Relaxed structures from a DFT study of W on Ga's site in GaSb (F-43m)

They can include metastable forms, forms that only their symmetry keeps from distorting, and reference structures, such as a clean host or a free molecule. Many lattices were held, and may come from another functional.

A supercell with the defect (31 Ga, 32 Sb and 1 W atoms, charge +1, net moment 2 μB), relaxed in r2SCAN:
64
Lattice="0 12.2716 0 -12.2716 0 0 0 0 12.2716" pbc="T T T"
Ga -6.136 -0.001 0.001
W 0.001 -0.001 0
Ga -3.085 3.084 0.026
Ga -6.135 6.134 0.001
Ga -0.001 6.134 0.001
Ga -9.187 9.185 0.024
Sb -10.737 1.534 1.535
Sb -4.611 1.534 1.536
Sb -7.668 4.602 1.538
Sb -1.536 4.611 1.537
Sb -10.737 7.659 1.535
Sb -4.603 7.668 1.538
Sb -7.661 10.736 1.535
Sb -1.534 10.736 1.535
Ga -3.084 0.024 3.085
Ga -6.136 3.072 3.073
Ga -0.025 3.084 3.085
Ga -9.2 6.134 3.072
Ga -3.073 6.137 3.073
Ga -12.246 9.186 3.085
Ga -6.135 9.199 3.072
Ga -9.186 12.246 3.085
Sb -7.668 1.537 4.604
Sb -1.535 1.535 4.612
Sb -10.733 4.602 4.603
Sb -4.604 4.603 4.604
Sb -7.668 7.667 4.603
Sb -1.537 7.668 4.603
Sb -10.737 10.737 4.612
Sb -4.602 10.733 4.603
Ga -0.001 0 6.137
Ga -9.2 3.071 6.136
Ga -3.072 3.072 6.137
Ga -6.137 6.135 6.137
Ga 0 6.134 6.136
Ga -9.2 9.199 6.134
Ga -3.072 9.199 6.136
Ga -6.135 12.27 6.136
Sb -10.735 1.533 7.661
Sb -4.602 1.537 7.669
Sb -7.668 4.602 7.669
Sb -1.537 4.602 7.669
Sb -10.732 7.666 7.668
Sb -4.603 7.667 7.668
Sb -7.667 10.729 7.667
Sb -1.534 10.735 7.662
Ga -9.184 0.021 9.185
Ga -12.245 3.084 9.188
Ga -6.135 3.071 9.2
Ga -9.199 6.135 9.2
Ga -3.072 6.134 9.2
Ga -6.134 9.198 9.201
Ga -0.023 9.184 9.187
Ga -3.084 12.246 9.187
Sb -7.66 1.533 10.736
Sb -1.534 1.534 10.738
Sb -10.737 4.612 10.738
Sb -4.602 4.602 10.734
Sb -7.668 7.667 10.734
Sb -1.534 7.658 10.737
Sb -10.736 10.736 10.737
Sb -4.611 10.736 10.738
Ga -9.186 3.084 12.246
Ga -3.084 9.186 12.247

A supercell with the defect (107 Ga, 108 Sb and 1 W atoms, charge +1, net moment 2 μB), relaxed in r2SCAN:
216
Lattice="0 18.4074 0 -18.4074 0 0 0 0 18.4074" pbc="T T T"
Ga -12.262 0 0
Ga -6.145 0 0
W 0 0 0
Ga -9.203 3.07 0
Ga -3.086 3.086 0.024
Ga -6.137 6.138 0.005
Ga 0 6.145 0
Ga -15.338 9.204 0
Ga -9.203 9.204 0
Ga -3.069 9.204 0
Ga -12.27 12.271 0.005
Ga 0 12.263 0
Ga -15.321 15.322 0.024
Ga -9.203 15.338 0
Sb -16.875 1.533 1.534
Sb -10.735 1.534 1.535
Sb -4.615 1.535 1.536
Sb -13.804 4.604 1.538
Sb -7.672 4.603 1.535
Sb -1.536 4.614 1.536
Sb -16.873 7.672 1.535
Sb -10.739 7.669 1.535
Sb -4.604 7.672 1.535
Sb -13.805 10.735 1.535
Sb -7.669 10.738 1.535
Sb -1.535 10.735 1.535
Sb -16.872 13.792 1.536
Sb -10.736 13.804 1.535
Sb -4.604 13.803 1.538
Sb -13.793 16.871 1.536
Sb -7.673 16.873 1.535
Sb -1.534 16.874 1.534
Ga -9.203 0 3.069
Ga -3.086 0.025 3.086
Ga -12.267 3.067 3.066
Ga -6.143 3.076 3.075
Ga -0.024 3.086 3.086
Ga -15.34 6.14 3.066
Ga -9.204 6.138 3.069
Ga -3.075 6.144 3.075
Ga -12.27 9.203 3.069
Ga -6.137 9.205 3.069
Ga 0 9.204 3.069
Ga -15.332 12.264 3.075
Ga -9.202 12.27 3.069
Ga -3.066 12.268 3.066
Ga -18.382 15.322 3.086
Ga -12.263 15.332 3.075
Ga -6.139 15.341 3.066
Ga -15.321 18.383 3.086
Sb -13.804 1.538 4.604
Sb -7.672 1.534 4.604
Sb -1.536 1.535 4.615
Sb -16.87 4.604 4.604
Sb -10.739 4.602 4.603
Sb -4.604 4.603 4.604
Sb -13.805 7.669 4.603
Sb -7.671 7.67 4.603
Sb -1.535 7.672 4.604
Sb -16.873 10.735 4.604
Sb -10.737 10.736 4.603
Sb -4.603 10.738 4.603
Sb -13.804 13.803 4.604
Sb -7.669 13.805 4.603
Sb -1.538 13.803 4.604
Sb -16.872 16.871 4.615
Sb -10.736 16.873 4.604
Sb -4.604 16.869 4.604
Ga -6.137 0.006 6.137
Ga 0 0 6.145
Ga -15.34 3.067 6.139
Ga -9.204 3.07 6.137
Ga -3.075 3.076 6.143
Ga -12.27 6.137 6.136
Ga -6.138 6.139 6.138
Ga -0.005 6.138 6.137
Ga -15.338 9.203 6.137
Ga -9.203 9.204 6.137
Ga -3.069 9.205 6.137
Ga -18.401 12.271 6.137
Ga -12.269 12.269 6.138
Ga -6.136 12.271 6.136
Ga -15.332 15.332 6.143
Ga -9.202 15.338 6.137
Ga -3.066 15.341 6.139
Ga -12.27 18.402 6.137
Sb -16.873 1.534 7.673
Sb -10.739 1.534 7.669
Sb -4.604 1.534 7.672
Sb -13.805 4.602 7.669
Sb -7.671 4.602 7.671
Sb -1.535 4.603 7.672
Sb -16.873 7.669 7.669
Sb -10.738 7.67 7.67
Sb -4.603 7.67 7.671
Sb -13.805 10.736 7.671
Sb -7.67 10.737 7.67
Sb -1.535 10.738 7.669
Sb -16.873 13.804 7.672
Sb -10.737 13.804 7.671
Sb -4.603 13.805 7.669
Sb -13.805 16.873 7.672
Sb -7.669 16.873 7.669
Sb -1.535 16.873 7.673
Ga -15.338 0 9.203
Ga -9.203 0 9.203
Ga -3.069 0 9.203
Ga -12.27 3.07 9.202
Ga -6.137 3.07 9.204
Ga 0 3.07 9.203
Ga -15.338 6.138 9.202
Ga -9.203 6.138 9.203
Ga -3.069 6.138 9.204
Ga -12.27 9.204 9.203
Ga -6.137 9.204 9.203
Ga 0 9.204 9.203
Ga -15.338 12.27 9.204
Ga -9.203 12.27 9.203
Ga -3.069 12.27 9.202
Ga -12.27 15.338 9.204
Ga -6.137 15.338 9.202
Ga 0 15.338 9.203
Sb -13.805 1.534 10.736
Sb -7.669 1.534 10.739
Sb -1.535 1.534 10.735
Sb -16.873 4.603 10.736
Sb -10.737 4.602 10.737
Sb -4.603 4.602 10.739
Sb -13.805 7.67 10.737
Sb -7.67 7.67 10.738
Sb -1.535 7.669 10.739
Sb -16.873 10.738 10.739
Sb -10.738 10.737 10.738
Sb -4.603 10.736 10.737
Sb -13.805 13.805 10.739
Sb -7.671 13.804 10.737
Sb -1.535 13.804 10.736
Sb -16.873 16.873 10.735
Sb -10.739 16.873 10.739
Sb -4.604 16.873 10.736
Ga -12.27 0.006 12.27
Ga 0 0 12.262
Ga -15.332 3.076 12.263
Ga -9.202 3.07 12.27
Ga -3.066 3.067 12.267
Ga -18.401 6.138 12.27
Ga -12.269 6.139 12.269
Ga -6.136 6.137 12.27
Ga -15.338 9.205 12.27
Ga -9.203 9.204 12.27
Ga -3.069 9.203 12.27
Ga -12.27 12.271 12.27
Ga -6.138 12.269 12.269
Ga -0.005 12.271 12.27
Ga -15.34 15.341 12.267
Ga -9.204 15.338 12.27
Ga -3.075 15.332 12.263
Ga -6.137 18.402 12.27
Sb -16.872 1.535 13.793
Sb -10.736 1.534 13.805
Sb -4.604 1.538 13.804
Sb -13.804 4.603 13.804
Sb -7.669 4.602 13.806
Sb -1.538 4.604 13.804
Sb -16.873 7.672 13.805
Sb -10.737 7.67 13.805
Sb -4.603 7.669 13.806
Sb -13.805 10.738 13.806
Sb -7.671 10.736 13.805
Sb -1.535 10.735 13.805
Sb -16.87 13.803 13.804
Sb -10.739 13.805 13.806
Sb -4.604 13.803 13.804
Sb -13.804 16.869 13.804
Sb -7.672 16.873 13.805
Sb -1.536 16.871 13.793
Ga -15.321 0.025 15.321
Ga -9.203 0 15.337
Ga -18.382 3.086 15.321
Ga -12.263 3.076 15.332
Ga -6.139 3.067 15.34
Ga -15.332 6.144 15.332
Ga -9.202 6.138 15.337
Ga -3.066 6.14 15.34
Ga -12.27 9.205 15.337
Ga -6.137 9.203 15.337
Ga 0 9.204 15.337
Ga -15.34 12.268 15.34
Ga -9.204 12.27 15.337
Ga -3.075 12.264 15.332
Ga -12.267 15.341 15.34
Ga -6.143 15.332 15.332
Ga -0.024 15.322 15.321
Ga -3.086 18.383 15.321
Sb -13.793 1.535 16.872
Sb -7.673 1.534 16.873
Sb -1.534 1.533 16.875
Sb -16.872 4.614 16.872
Sb -10.736 4.603 16.874
Sb -4.604 4.604 16.87
Sb -13.805 7.672 16.874
Sb -7.669 7.669 16.874
Sb -1.535 7.672 16.873
Sb -16.873 10.735 16.873
Sb -10.739 10.738 16.874
Sb -4.604 10.735 16.874
Sb -13.804 13.803 16.87
Sb -7.672 13.804 16.874
Sb -1.536 13.792 16.872
Sb -16.875 16.874 16.875
Sb -10.735 16.873 16.873
Sb -4.615 16.871 16.872
Ga -15.321 3.086 18.382
Ga -12.27 6.138 18.401
Ga -6.137 12.271 18.401
Ga -3.086 15.322 18.382

A supercell with the defect (31 Ga, 32 Sb and 1 W atoms, charge +1, net moment 2 μB), relaxed in HSE06 with r2SCAN's correction to the forces for the k-mesh:
64
Lattice="0 12.2056 0 -12.2056 0 0 0 0 12.2056" pbc="T T T"
Ga -6.103 -0.001 0.001
W -0.001 -0.001 0.001
Ga -3.07 3.068 0.027
Ga -6.103 6.103 0
Ga -0.001 6.102 0.001
Ga -9.138 9.136 0.027
Sb -10.675 1.531 1.529
Sb -4.585 1.526 1.527
Sb -7.627 4.579 1.529
Sb -1.527 4.586 1.527
Sb -10.68 7.62 1.527
Sb -4.578 7.628 1.53
Sb -7.621 10.68 1.526
Sb -1.531 10.675 1.531
Ga -3.069 0.024 3.069
Ga -6.103 3.055 3.055
Ga -0.027 3.068 3.07
Ga -9.151 6.103 3.054
Ga -3.055 6.103 3.055
Ga -12.182 9.137 3.069
Ga -6.103 9.151 3.055
Ga -9.138 12.18 3.07
Sb -7.627 1.531 4.578
Sb -1.527 1.526 4.586
Sb -10.675 4.578 4.577
Sb -4.579 4.579 4.579
Sb -7.627 7.627 4.578
Sb -1.529 7.628 4.578
Sb -10.68 10.679 4.586
Sb -4.578 10.676 4.578
Ga -6.103 0 6.103
Ga 0 -0.001 6.104
Ga -9.151 3.055 6.103
Ga -3.055 3.055 6.103
Ga -6.103 6.103 6.103
Ga 0.001 6.103 6.103
Ga -9.151 9.151 6.103
Ga -3.055 9.151 6.103
Sb -10.679 1.526 7.621
Sb -4.577 1.531 7.627
Sb -7.627 4.579 7.627
Sb -1.529 4.579 7.627
Sb -10.675 7.628 7.627
Sb -4.578 7.627 7.627
Sb -7.627 10.676 7.627
Sb -1.526 10.679 7.621
Ga -9.136 0.025 9.136
Ga -12.18 3.07 9.136
Ga -0.026 9.136 9.137
Ga -3.07 12.179 9.137
Ga -6.103 3.055 9.151
Ga -9.151 6.103 9.151
Ga -3.055 6.103 9.15
Ga -6.103 9.151 9.151
Sb -7.62 1.526 10.679
Sb -1.529 1.531 10.675
Sb -10.679 4.586 10.679
Sb -4.577 4.578 10.675
Sb -7.627 7.628 10.676
Sb -1.527 7.62 10.68
Sb -10.675 10.677 10.675
Sb -4.585 10.679 10.68
Ga -9.135 3.07 12.18
Ga -3.069 9.136 12.182

A supercell with the defect (31 Ga, 32 Sb and 1 W atoms, charge +1, net moment 2 μB), relaxed in PBEsol with r2SCAN's correction to the forces for the k-mesh:
64
Lattice="0 12.2541 0 -12.2541 0 0 0 0 12.2541" pbc="T T T"
Ga -6.127 0 0
W 0 0 0
Ga -3.078 3.077 0.022
Ga -6.127 6.127 0
Ga 0 6.127 0
Ga -9.177 9.176 0.022
Sb -10.738 1.517 1.516
Sb -4.602 1.532 1.531
Sb -7.658 4.596 1.536
Sb -1.531 4.603 1.531
Sb -10.722 7.652 1.531
Sb -4.595 7.659 1.536
Sb -7.651 10.723 1.531
Sb -1.516 10.738 1.516
Ga -3.078 0.022 3.078
Ga -6.126 3.067 3.067
Ga -0.022 3.077 3.078
Ga -9.187 6.129 3.067
Ga -3.067 6.125 3.067
Ga -12.232 9.176 3.078
Ga -6.129 9.187 3.067
Ga -9.177 12.232 3.078
Sb -7.658 1.537 4.595
Sb -1.531 1.532 4.602
Sb -10.717 4.596 4.595
Sb -4.597 4.597 4.597
Sb -7.657 7.657 4.597
Sb -1.536 7.659 4.595
Sb -10.722 10.723 4.602
Sb -4.595 10.718 4.595
Ga -6.127 0 6.127
Ga 0 0 6.127
Ga -9.187 3.067 6.129
Ga -3.067 3.067 6.126
Ga -6.127 6.127 6.127
Ga 0 6.127 6.127
Ga -9.187 9.187 6.126
Ga -3.067 9.187 6.129
Sb -10.722 1.532 7.651
Sb -4.595 1.537 7.658
Sb -7.657 4.597 7.657
Sb -1.536 4.596 7.658
Sb -10.717 7.659 7.658
Sb -4.597 7.657 7.657
Sb -7.658 10.718 7.658
Sb -1.531 10.723 7.651
Ga -9.177 0.022 9.177
Ga -12.232 3.077 9.177
Ga -6.129 3.067 9.187
Ga -9.187 6.125 9.187
Ga -3.067 6.129 9.187
Ga -6.126 9.187 9.187
Ga -0.022 9.176 9.177
Ga -3.078 12.232 9.177
Sb -7.651 1.532 10.722
Sb -1.516 1.517 10.738
Sb -10.722 4.603 10.722
Sb -4.595 4.596 10.717
Sb -7.658 7.659 10.717
Sb -1.531 7.652 10.722
Sb -10.738 10.738 10.738
Sb -4.602 10.723 10.722
Ga -9.177 3.077 12.232
Ga -3.078 9.176 12.232
